- AsK2O4Y (space group P2/m, #10): SCAN+rVV10 hole effective mass mh* harmonically averaged over directions 0.893 m_0
- La2MnCo3P4 (space group P-4m2), on the lattice of La2MnIr3P4: SevenNet-0 (machine-learned potential) Voigt–Reuss–Hill shear modulus 24.46 GPa, Young's modulus (Voigt–Reuss–Hill average) 62.06 GPa, elastic tensor component C11 78.62 GPa, elastic tensor component C12 36.07 GPa, elastic tensor component C13 23.94 GPa, elastic tensor component C33 78.28 GPa
- tantalum pentoxide (space group Cmmm, #65), [001]–[100] shear strain: +1.8%: PBEsol strain energy Es 0.861 meV/atom, shear stress τ 1.135 GPa
- α-tantalum hemicarbide, biaxially strained by -1.5% in the (11-20) plane: PET-OMat-S (machine-learned potential) volume 13.7 Å³/atom [experiment: unstrained Ta2C (P-3m1): volume = 13.77 Å³/atom (293 K, diffraction)]
- CrO6RhTl (space group P312, #149): r2SCAN (remark: doubtful) DOS within ~0.2 eV of EF 0.419 states/eV per atom, largest local spin magnetic moment μ_spin 1.982 μ_B
- Ge2H6O2S (space group Cmcm, #63): HSE06+D3 theoretical density 2.268 g/cc, average nearest-neighbor distance 1.499 Å, b 9.503 Å, unit-cell parameter c 8.513 Å, mean Ge-site bond distance (CN = 3) 1.517 Å
- AgBiCu (space group I4/mmm, #139), +1.2% uniaxial deformation along [100]: HSE06 DOS within ~0.2 eV of EF 0.377 states/eV per atom
- Co4PtTi (space group F-43m, #216), biaxially strained by -1% in the (111) plane: PBEsol unit cell dimension a 6.559 Å, theoretical density 11.27 g/cc, average nearest-neighbor distance 2.436 Å, shortest bond length from Co to its first coordination sphere 2.296 Å, maximum first-shell Co–neighbour separation r_max 2.347 Å, strain perpendicular to the (111) plane 0.968 %
- α-quartz silica (space group P3221, #154), [11-20]–[0001] shear strain: +3.6%: HSE06 photon energy at which the absorption coefficient reaches 10 μm⁻¹ 9.633 eV, reflectance R at λ = 589 nm 3.709 %, refractive index at a wavelength of 589 nm 1.477, optical extinction coefficient at a wavelength of 589 nm 0.000, refractive index at a wavelength of 193 nm 1.562, optical extinction coefficient at a wavelength of 193 nm 0.000 [experiment: unstrained SiO2 (quartz, P3121): refractive index = 1.544 (at 589 nm, birefringent)]
- Br6CdMg2 (space group C2/m, #12): HSE06+D3 theoretical density 4.162 g/cc, average nearest-neighbor distance 2.684 Å, unit cell dimension a 17.12 Å, b 3.892 Å, unit-cell parameter c 7.905 Å, conventional unit-cell parameter β 104.1 degrees
- Pb5SSe4 (space group C2/m): HSE06 shortest bond length from S to its first coordination sphere 3.012 Å, maximum first-shell S–neighbour separation r_max 3.018 Å
- TiWCo6 (space group Fm-3m): TPSS DOS within ~0.2 eV of EF 0.824 states/eV per atom